{"compound": "BaSr₂O₃", "space_group": "P3̄m1", "method": "r²SCAN", "shear modulus μ [GPa]": 50, "Young's modulus (Y) [GPa]": 126}
{"compound": "GaVO4", "space_group": "P2/c", "system": "(11-1) surface", "method": "r²SCAN", "γ_surf [J m⁻²]": 0.7}
{"compound": "astrakhanite (Na₂Mg(SO₄)₂·4H₂O)", "method": "r2SCAN+rVV10", "V/N [Å³ per atom]": 10, "expt.": "volume = 9.98 Å³/atom (diffraction)"}
{"compound": "infinite-layer SrFeO₂", "method": "r²SCAN", "calculated density [g/cm3]": 5.30, "energy above the convex hull of competing phases [meV per atom]": 69, "cohesive energy [eV per atom]": 5.27}